Computed values

Within PBEsol+D3(BJ), Ga5InSb6 in P3m1, no. 156 is found to have a calculated band gap of 0.00 eV.
BiZnTa in I4/mmm, no. 139 was studied in PBEsol, where its calculated band gap equals 0.00 eV.
HfO2 in P4_2/nmc, no. 137 (at a pressure of 7.5 GPa) was studied in PET-OMAD-S (machine-learned potential) (remark: without LO-TO splitting), where its top optical phonon equals 681 cm⁻¹. Experimentally, HfO2 (P21/c) at ambient pressure has a highest zone-centre phonon of 773 cm⁻¹ (Raman scattering).
Ni2Rh3Ti3B in P-62m, no. 189 was studied in MACE-MPA-0 (machine-learned potential), where its elastic constant C44 equals 64.94 GPa, its highest zone-centre vibration of the computed cell equals 494.3 cm⁻¹, its Poisson's ratio (Hill average) equals 0.337, its longitudinal speed of sound in a polycrystal equals 5.962 km/s, its transverse speed of sound in a polycrystal equals 2.959 km/s and its elastic Debye temperature equals 421.7 K.
Ba2TlNaBr6 in R3, no. 146 was studied in LAK, where its mean electron mass equals 1.18 electron masses.
Ti4PbO9 in C2, no. 5 was studied in PBEsol (remark: without LO-TO splitting), where its top optical phonon equals 842 cm⁻¹.
Within PBEsol, Mn4BC in I422, no. 97 is found to have a lowest optical phonon at the zone centre (negative if imaginary) of -128.7 cm⁻¹.
Within HSE06, GaAg2BSe4 in I-4, no. 82 is found to have an energy of formation of -0.37 eV per atom.